{"compound": "lithium zinc phosphide", "space_group": "F4̄3m", "system": "-2% (001) biaxial strain", "method": "GW (G0W0@PBE)", "calculated E_gap [eV]": 1.66, "experimental value": "unstrained LiZnP (F-43m): band gap 2.04 eV (optical measurement at room temperature)"}
{"compound": "lutetium cadmium sulfide Lu₂CdS₄", "space_group": "Fd3̄m", "method": "RPBE", "calculated minimum direct band gap [eV]": 1.179, "experimental value": "band gap 2.5 eV (powder, 300 K, optical)"}
{"compound": "copper disulfide", "space_group": "Pnnm", "method": "PBE+D3(BJ)", "average DOS within approximately ±0.2 eV of the Fermi level [states/eV per atom]": 0.422}
{"compound": "In2As4N3Sb3", "space_group": "P3m1", "method": "LDA", "average DOS within approximately ±0.4 eV of the Fermi level [states/eV per atom]": 0.421}
{"compound": "Li₄CTe₆O", "space_group": "P6̄2m", "method": "PBE", "formation energy per atom [eV atom⁻¹]": -0.25}
{"compound": "Ti₃CN₂", "space_group": "P3̄m1", "system": "+1.5% (0001) biaxial strain", "method": "PBE", "minimum optical phonon frequency ω_min at the Γ point (imaginary modes negative) [cm^-1]": 156.6}
{"compound": "hafnium zirconium oxide Hf₃ZrO₈", "space_group": "Pmm2", "method": "PBE", "relative energy vs. I4̄2m ordering [meV per atom]": -0.076}
{"compound": "SnW2MoS8", "space_group": "P3m1", "system": "-1% uniaxial strain along [11-20]", "method": "r2SCAN+D3(BJ)", "a-axis length [Å]": 3.269, "unit-cell parameter c [Å]": 24.61, "crystal density [g/cm3]": 6.155, "mean NN distance [Å]": 2.441, "minimum distance from W to its nearest neighbors [Å]": 2.422, "distance from W to its farthest first-shell neighbor [Å]": 2.432}
{"compound": "indium gallium arsenide InGa₂As₃", "space_group": "I4̄m2", "system": "+0.8% (001) biaxial strain", "method": "PBEsol", "remark": "without LO-TO splitting", "highest optical phonon frequency at Γ [cm^-1]": 247}
{"compound": "FeZrO3", "space_group": "R3c", "method": "HSE06", "calculated minimum direct band gap [eV]": 3.317, "largest local spin magnetic moment μ_spin [μB]": 3.653}
{"compound": "wurtzite magnesium telluride", "system": "optimized starting from the Cmc2_1 phase", "method": "PBEsol", "crystal density [g/cm3]": 3.775, "mean NN distance [Å]": 2.788, "a-axis length [Å]": 4.562, "unit-cell parameter c [Å]": 7.413, "shortest distance between magnesium and a neighbouring atom [Å]": 2.788, "experimental value": "density 3.85 g/cm³ (wurtzite), a = 4.54, c = 7.39 Å (wurtzite, 298 K)"}
{"compound": "InGa3O6", "space_group": "R3", "system": "+2.4% biaxial strain in the (0001) plane", "method": "HSE06@PBE", "calculated E_gap [eV]": 3.34, "experimental value": "In0.5Ga1.5O3 (alloy, monoclinic beta-Ga2O3 type (dominant), C2/m): band gap 4.55 eV (film)"}